{"compound": "zinc-blende ZnO", "system": "+3.6% shear strain between [001] and [110]", "method": "GW (G0W0@PBE)", "calculated Eg (direct) [eV]": 1.761, "expt.": "unstrained ZnO (zinc blende, F-43m): band gap 3.27 eV"}
{"compound": "Cs2NaBiCl6 (cesium sodium bismuth chloride)", "space_group": "No. 123", "system": "at 8 GPa", "method": "HSE06@PBE", "calculated Eg (direct) [eV]": 2.663}
{"compound": "BiCl3 (bismuth chloride)", "space_group": "No. 221", "system": "-2% biaxial strain in the (001) plane", "method": "DFT-PBEsol", "calculated Eg (direct) [eV]": 0.778}
{"compound": "SeTeZn2", "system": "nanosheet, on the lattice of Sn2SeTe", "method": "DFT-HSE06", "remark": "doubtful: a control may not isolate what it is meant to, or may not be quite as described", "calculated Eg (direct) [eV]": 2.422}
{"compound": "Ge3Li2O12Sc2Si", "space_group": "No. 1", "method": "RPBE", "calculated Eg (direct) [eV]": 4.139}
{"compound": "o-hafnium oxide", "space_group": "No. 29", "method": "HSE06@PBE", "calculated Eg (direct) [eV]": 6.475, "expt.": "HfO2 (phase not stated): smallest direct gap 5.9 eV"}
{"compound": "CdCl4Zn", "system": "nanosheet", "method": "DFT-PBE", "calculated Eg (direct) [eV]": 4.037}
{"compound": "Ga3AlAs3Sb", "space_group": "Amm2", "method": "r²SCAN+D4", "calculated Eg (direct) [eV]": 0.699}
{"compound": "ScGaB2N4", "space_group": "Amm2", "system": "+1% uniaxial strain along [010]", "method": "LAK", "calculated Eg (direct) [eV]": 2.609}
{"compound": "CsGaTe2", "space_group": "No. 15", "system": "-3% biaxial strain in the (010) plane, other dimensions held", "method": "HSE06@PBE", "calculated Eg (direct) [eV]": 2.215}
{"compound": "B2CS", "space_group": "No. 156", "method": "HSE06@PBE", "calculated Eg (direct) [eV]": 4.890}
{"compound": "ZrO2 (zirconia)", "space_group": "No. 137", "method": "GW (G0W0@LDA)", "calculated Eg (direct) [eV]": 5.808, "expt.": "ZrO2 (tetragonal, P42/nmc): smallest direct gap 5.87 eV (film, nanostructure, 5 nm layers in Al2O3 nanolaminate, Al2O3 absorption subtracted, optical transmission and reflection)"}
{"compound": "CaCN2 (calcium cyanamide)", "space_group": "No. 166", "system": "-1.2% uniaxial strain along [11-20]", "method": "HSE06@PBE", "calculated Eg (direct) [eV]": 5.470}
{"compound": "baddeleyite-type titanium dioxide", "method": "DFT-HSE06", "calculated Eg (direct) [eV]": 3.839, "expt.": "TiO2 (anatase, I41/amd): smallest direct gap 3.98 eV (experiment quoted from earlier work)"}
{"compound": "MgB2ZrO6", "space_group": "R-3", "system": "on the lattice of MgB2TiO6", "method": "DFT-PBEsol", "calculated Eg (direct) [eV]": 4.595}
{"compound": "Mo2Se3Te", "space_group": "No. 156", "method": "GW (G0W0@PBE)", "calculated Eg (direct) [eV]": 1.458, "expt.": "Mo2Se3Te (alloy, P63/mmc): optical gap 1.42 eV (1 layer, photoluminescence peak)"}
{"compound": "Al3GaMg2O8", "space_group": "No. 8", "system": "+2.4% uniaxial strain along [010]", "method": "DFT-PBEsol", "calculated Eg (direct) [eV]": 3.315}
{"compound": "Al2As2InP", "space_group": "No. 8", "method": "PBE+D3", "calculated Eg (direct) [eV]": 1.269}
{"compound": "alpha-manganese telluride", "space_group": "No. 194", "system": "-1% biaxial strain in the (0001) plane", "method": "SCAN", "calculated Eg (direct) [eV]": 1.090, "expt.": "unstrained MnTe (NiAs type, P63/mmc): smallest direct gap 1.3 eV (approximate)"}
{"compound": "GeSi3", "space_group": "Pmn21", "method": "GFN1-xTB (tight binding)", "calculated Eg (direct) [eV]": 0.420}
{"compound": "CaF2I2Zn", "space_group": "No. 166", "method": "DFT (LDA)", "calculated Eg (direct) [eV]": 2.876}
{"compound": "BaTiO3 (barium titanate)", "space_group": "No. 38", "system": "+1.5% uniaxial strain along [010]", "method": "r²SCAN0", "calculated Eg (direct) [eV]": 5.296, "expt.": "unstrained BaTiO3 (P4mm): smallest direct gap 3.05 eV (298 K, optical absorption)"}
{"compound": "S7SeW4", "space_group": "No. 156", "method": "DFT (LDA)", "calculated Eg (direct) [eV]": 1.321}
{"compound": "Cd2GeO6Sn", "space_group": "No. 146", "system": "at 4 GPa", "method": "DFT-r2SCAN", "calculated Eg (direct) [eV]": 2.220}
{"compound": "corundum-type indium oxide", "space_group": "No. 167", "method": "HSE06+D3(BJ)", "calculated Eg (direct) [eV]": 2.748, "expt.": "In2O3 (cubic, Ia-3): band gap 2.8 eV (direct)"}
{"compound": "GeSe2Sn", "space_group": "No. 36", "method": "rev-vdW-DF2", "calculated Eg (direct) [eV]": 0.298}
{"compound": "AlInO3", "space_group": "No. 160", "system": "+1.6% uniaxial strain along [0001]", "method": "DFT (LDA)", "calculated Eg (direct) [eV]": 2.144}
{"compound": "zinc-blende germanium carbide", "space_group": "No. 216", "system": "+2% biaxial strain in the (001) plane", "method": "GFN1-xTB (tight binding)", "calculated Eg (direct) [eV]": 2.636}
{"compound": "Ba2LaSbO6", "space_group": "R-3", "method": "GW (G0W0@PBEsol)", "calculated Eg (direct) [eV]": 5.954}
{"compound": "Mg2SSe", "space_group": "No. 156", "method": "DFT-PBEsol", "calculated Eg (direct) [eV]": 2.735}
{"compound": "C8Si5Zr3", "space_group": "No. 81", "method": "DFT (LDA)", "calculated Eg (direct) [eV]": 0.282}
{"compound": "AgAl2CuSe4", "space_group": "No. 82", "system": "-1% biaxial strain in the (001) plane", "method": "PBE0", "calculated Eg (direct) [eV]": 2.896}